| compound | symmetry | theory | result | lab value |
|---|---|---|---|---|
| alpha-zinc pyrovanadate | C2/c | r²SCAN+rVV10 | magnetic moment 0.00 μB/atom | - |
| δ′-dititanium nitride | - | DFT-r2SCAN | E_f -1.45 eV/atom | Ti2N (P42/mnm): formation enthalpy = -397.4 kJ/mol (handbook value quoted as experimental) |